Simulation summary

With HSE06, we obtain for the yttrium palladium oxide Y2Pd2O5 in P4_2/m (constrained to the Y2Co2O5 lattice) a computed smallest direct gap of 3.503 eV. With DD-r²SCANH, we obtain for ilmenite-type CaSnO3 (applied [0001]–[1-100] shear of +1.5%) a computed smallest direct gap of 6.321 eV. Calculations on the calcium selenide Ca2Se3 in P-1 with HSE06 yield a computed smallest direct gap of 1.756 eV, a shear modulus (Hill average) of 19.67 GPa, a Young's modulus (Hill average) of 51.70 GPa, a Poisson's ratio (Hill average) of 0.315, a longitudinal speed of sound in a polycrystal of 4.280 km/s and a transverse speed of sound in a polycrystal of 2.227 km/s. With HSE06+D3, we obtain for YSeCl in Pmmn a computed smallest direct gap of 3.329 eV. Calculations on Ag6AsPO8 in R3 (-4.5% (10-10) biaxial strain) with evGW0@r²SCAN (remark: doubtful: the cells may differ in a second way, such as a distortion that only some of them made, so their differences needn't come from the stated change) yield a computed smallest direct gap of 1.735 eV. Calculations on InB3N2P2 in Pmm2 (+3% (010) biaxial strain) with r²SCAN+rVV10 yield a computed smallest direct gap of 0.536 eV. With HSE06, we obtain for cubic perovskite AlBiO3 in Pm-3m a computed smallest direct gap of 3.005 eV. Calculations on Pb3S4 in Pbam with r2SCAN (remark: doubtful: the gap is so narrow that the bands may be crossed or inverted) yield a computed smallest direct gap of 0.102 eV. With GW (G₀W₀@HSE06), we obtain for HgSb2SeSCl2 in Cm (-1% (100) biaxial strain) a computed smallest direct gap of 2.442 eV. Calculations on SrGaSiH in P3m1 (+1.2% (10-10) biaxial strain) with r2SCAN yield a computed smallest direct gap of 1.387 eV. With HSE06, we obtain for the bismuth lead oxide Bi2PbO5 in Cmc2_1 (constrained to the Bi2GeO5 lattice) a computed smallest direct gap of 2.023 eV and a median energy of the optical transitions of 7.313 eV. With HSE06, we obtain for ordered Rb0.5K0.5BaSb in P-6m2 (constrained to the CsKBa2Sb2 lattice) a computed smallest direct gap of 0.965 eV. With HSE06, we obtain for KNaBeGeCl6 in R3 (+2% (0001) biaxial strain) a computed smallest direct gap of 5.327 eV, an energy relative to the unstrained cell of 1.123 meV/atom and a mean in-plane stress, positive in tension of 0.338 GPa. Calculations on ZrS2 in P63mc (+1% biaxial strain in the (0001) plane) with DSH yield a computed smallest direct gap of 2.695 eV. With B3LYP, we obtain for anatase (TiO2) (-2% (001) biaxial strain) a computed smallest direct gap of 4.506 eV. Experimentally, unstrained TiO2 (anatase, I41/amd) has a smallest direct gap of 3.98 eV (experiment quoted from earlier work). Calculations on ordered RbTa0.5Nb0.5O3 in Imm2 (applied [010]–[100] shear of +2.25%) with HSE06 yield a computed smallest direct gap of 3.851 eV, an energy relative to the unstrained cell of 2.260 meV/atom and a shear stress of 2.390 GPa. With HSE06, we obtain for 4H-ZnS in P6_3mc (applied [0001]–[1-100] shear of +3.6%) a computed smallest direct gap of 3.264 eV, an energy relative to the unstrained cell of 2.413 meV/atom and a shear stress of 1.062 GPa. Measurements on unstrained ZnS (4H, P63mc) find a band gap of 3.85 eV. With PBEsol, we obtain for Ga4SbAs3 in P63mc (on the lattice of Ga4SbP3) a computed smallest direct gap of 0.419 eV. When GaAs0.75Sb0.25 (alloy, F-43m) is measured, the band gap is 1.08 eV (film, 300 K, photoemission). With PBE0-1/3, we obtain for ordered Hf0.8Zr0.2S2 in P-3m1 a computed smallest direct gap of 3.669 eV. Calculations on AuGaOS in P2_1/c with r2SCAN yield a computed smallest direct gap of 2.318 eV. With evGW0@r²SCAN, we obtain for K4Na2SbBi in P-6m2 (ε = -3.6% along [1-100], all other strain components zero) a computed smallest direct gap of 0.895 eV. With HSEsol, we obtain for KScSiSe2S2 in P2_1 a computed smallest direct gap of 2.952 eV. Calculations on Sc2TiO5 in Cmcm (+2.4% biaxial strain in the (001) plane, other dimensions held) with HSE06 yield a computed smallest direct gap of 4.816 eV. Calculations on the yttrium copper selenide Y3CuSe6 in P-1 (+2% strain applied along the [001] axis) with MGGAC (remark: doubtful: the gap is so narrow that the bands may be crossed or inverted) yield a computed smallest direct gap of 0.265 eV. With PBEsol+D3(BJ), we obtain for the gold chloride AuCl3 in P2_1/c (2 GPa) a computed smallest direct gap of 1.193 eV. With HSE06, we obtain for ordered LaMo0.5W0.5N3 in R3 (constrained to the Lu2MoWN6 lattice) a computed smallest direct gap of 1.970 eV and a median energy of the optical transitions of 4.619 eV. Calculations on Lu2HfN2S2 in I4/mmm with PBEsol yield a computed smallest direct gap of 0.597 eV. With LDA+SOC, we obtain for Kr in Fm-3m (4 GPa) a computed smallest direct gap of 6.706 eV. In experiments on Kr (solid, Fm-3m) at ambient pressure, the band gap is 11.6 eV (single crystal). With HSEsol, we obtain for CdZnPbO4 in P2/m a computed smallest direct gap of 1.288 eV and a median energy of the optical transitions of 7.451 eV. Calculations on InGa4PAs4 in R3m (at 6 GPa) with evGW0@PBEsol yield a computed smallest direct gap of 1.369 eV. With HSE06+D3, we obtain for ordered In0.5Ga0.5Cl3 in C2 a computed smallest direct gap of 5.277 eV, a shear modulus (Hill average) of 7.44 GPa, a Young's modulus (Hill average) of 19.21 GPa and a Poisson's ratio (Hill average) of 0.291. With HSE06+D3(BJ), we obtain for Nb2Sn3S10 in C2/m (+1.5% shear strain between [010] and [100]) a computed smallest direct gap of 0.845 eV.